Simulation summary

With r2SCAN+SOC, we obtain for ordered Zr0.5Ti0.5V5 (C2/m) a volume of 14.4 Å³/atom. Calculations on germanium disulfide (GeS2) (P6_3/mmc) with r2SCAN+D3(BJ) yield a volume of 18.6 Å³/atom. Measurements on GeS2 (I-42d) find a volume of 22.88 Å³/atom (diffraction). With HSE12s+SOC, we obtain for wolframite-type scandium tantalate (-3% uniaxial strain along [010]) a volume of 11.3 Å³/atom. Calculations on hexagonal close-packed iridium with MEAM (force field) yield a volume of 14.2 Å³/atom. Experimentally, Ir (Fm-3m) has a volume of 14.15 Å³/atom (diffraction). Calculations on zinc oxide (ZnO) (F-43m) with r²SCAN yield a volume of 11.9 Å³/atom. Experimentally, ZnO (P63mc) has a volume of 11.80 Å³/atom (diffraction). Calculations on Y4TeSe3At4 (Cm) with HSE06+D3(BJ) yield a volume of 33.8 Å³/atom. With mBEEF, we obtain for V2MoFe intermetallic (F-43m) (remark: doubtful) a volume of 13.5 Å³/atom. With DFT-LDA, we obtain for CaPt2Zn3 intermetallic (P6/mmm) a volume of 16.4 Å³/atom. With PET-MAD-S 1.6+D3(BJ) (machine-learned potential), we obtain for NaZnCl3 (Cmc21) a volume of 24.0 Å³/atom. Calculations on ordered Mg2Si0.5Ge0.5O4 (F-43m) with rigid-ion Morse (force field) yield a volume of 10.0 Å³/atom. With GGA-PBEsol, we obtain for the chromium titanium cobalt silicide CrTiCoSi (F-43m) a volume of 11.7 Å³/atom. With GGA-PBEsol, we obtain for Sc3As2S (P-3m1) (+3.6% biaxial strain in the (0001) plane) a volume of 19.7 Å³/atom.